InGa₂AlSb₄ [P4̄2m, No. 111] by HSEsol → calculated lowest direct band-gap energy E_dir 0.841 eV, m_h* (harmonic average over directions) 0.140 m_e
CrBi₄Te₇ [C2/m, No. 12] by PBEsol+DMFT → long-time d-shell moment in the paramagnet (maximum over sites) 4.007 μ_B, largest instantaneous d-electron local moment 4.129 μ_B
SbAl₇As₈ [Pmm2, No. 25] by GFN1-xTB (tight binding) (remark: without LO-TO splitting) → highest phonon wavenumber at q = 0 (without LO–TO splitting) 375 cm-1
NaCdI3 [R-3] by HSE06+BSE → index of refraction n at a wavelength of 589 nm accounting for electron-hole attraction 2.381
cubic PbTiO₃ by DFT-HSE06 → calculated lowest direct band-gap energy E_dir 2.737 eV, median optical transition energy E_med 6.925 eV
PdAg [Pmmn, No. 59] by DFT-r2SCAN → θ_D from elastic constants 271.3 K
Hf₂MnSe₃S₃ [Cm, No. 8] by DFT (LDA) → largest atomic spin magnetic moment 3.097 μ_B
LaNbCo4 [F-43m] by DFT-r2SCAN → atomic volume 14 Å3/atom
Ba6MgHg [I4/mmm] by DFT-HSE06 (remark: without LO-TO splitting) → highest phonon wavenumber at q = 0 (without LO–TO splitting) 145 cm-1
Cd2SnGeAs2Sb2 [P1] by AM05 (remark: doubtful: it includes the strain energy of another functional's geometry) → formation energy 0.0 eV/atom
Cs₂HAuI₆ [I4/mmm, No. 139] by DFT-HSE06 → a 8.711 angstrom, c-axis length 11.35 angstrom, calculated density 4.725 g/cm^3, mean nearest-neighbour distance 2.734 angstrom
Cd₂Zn₄STe₂Se₃ [Cm, No. 8], ε_biax = -3% in the (001) plane, all other strains zero by DFT-HSE06 → mean nearest-neighbour distance 2.450 angstrom, shortest center-to-vertex distance in the S coordination polyhedron 2.301 angstrom, longest S bond length in the first coordination shell 2.512 angstrom
HfTi₂Se₆ [C2/m, No. 12] by rev-vdW-DF2 → atomic volume 23 Å3/atom
TiCuPt₃Al [Amm2, No. 38] by MACE-MPA-0 (machine-learned potential) → lowest ω_opt(Γ) (< 0 if imaginary) -33.11 cm-1
BaAu3Ni2 [P6/mmm] by DFT-HSE06 → elastic modulus C44 51.01 GPa, Hill-averaged Poisson ratio 0.318, longitudinal wave velocity of the polycrystalline aggregate 3.599 km/s, speed of sound (shear waves, polycrystal) 1.861 km/s, θ_D from elastic constants 231.9 K
Sc₃FeO₆ [R3̄, No. 148] by DFT-PBEsol (remark: not the ground state) → bulk modulus 183 GPa
Ag6SbPTe6 [R3m] by MACE-MPA-0 (machine-learned potential) → G_VRH 6.27 GPa, VRH-averaged elastic modulus E 17.49 GPa, Hill-averaged Poisson ratio 0.394, longitudinal wave velocity of the polycrystalline aggregate 2.376 km/s, speed of sound (shear waves, polycrystal) 0.995 km/s, θ_D from elastic constants 108.7 K
AlSn₂NbO₆ [Amm2, No. 38] by MACE-MPA-0 (machine-learned potential) (remark: doubtful: it relaxed to a cell whose proportions differ from the given one's by over 8%) → atomic volume 14 Å3/atom
ZrScRu₇ [Cm, No. 8] by DFT-PBEsol → atomic volume 15 Å3/atom
ordered As₂Te₁.₅S₁.₅ [Cm, No. 8] by rev-vdW-DF2 → atomic volume 25 Å3/atom
Ca₇In₃O₂ [Cmmm, No. 65], at 1.5 GPa by DFT-PBEsol → atomic volume 22 Å3/atom
K5AgO2Se [P4/mmm], +2% uniaxial strain along [001], other dimensions held by HISS → electron effective mass 0.63 m_e
NbMo2S3Se3 [P3m1], -0.5% uniaxial strain along [1-100] by r2SCAN+D3(BJ) → a 3.278 angstrom, c-axis length 18.76 angstrom, calculated density 5.857 g/cm^3, mean nearest-neighbour distance 2.463 angstrom, shortest center-to-vertex distance in the S coordination polyhedron 2.415 angstrom, longest S bond length in the first coordination shell 2.443 angstrom
Ga₆As₅Sb [Pm, No. 6] by DFT-r2SCAN → mean bond length between the Ga site and its 4 nearest neighbours 2.491 angstrom
C₈H₁₀N₂ [P2₁/c, No. 14] by rVV10 → atomic volume 9 Å3/atom; vs experiment: volume = 9.35 Å³/atom (295 K, diffraction)
spinel MgCo₂O₄ by MGGAC → calculated lowest direct band-gap energy E_dir 2.558 eV
Te [Pm-3m] by DFT-r2SCAN → atomic volume 32 Å3/atom; vs experiment: Te (P3221): volume = 33.77 Å³/atom (diffraction)
TiZr₃S₄Se₄ [P3m1, No. 156], uniaxial [11̄00] strain of +1%, laterally clamped by HSEsol → calculated VBM–CBM gap 0.9 eV
C5H5NTe3 [P-1], at 4.5 GPa by HSE06+D3(BJ) → calculated VBM–CBM gap 0.6 eV
MgHg₄SeTe₄ [Imm2, No. 44] by PET-OMat-S (machine-learned potential) → bulk modulus 34 GPa
Rb2SrSn2S4 [C2/m], +2% biaxial strain in the (001) plane by DFT-HSE06 → calculated lowest direct band-gap energy E_dir 1.521 eV, ΔE vs. the undeformed cell 3.143 meV/atom, mean in-plane normal stress in the tension-positive convention 0.816 GPa
YFe₂CoC [P4/mmm, No. 123] by DFT-HSE06 → formation energy 0.0 eV/atom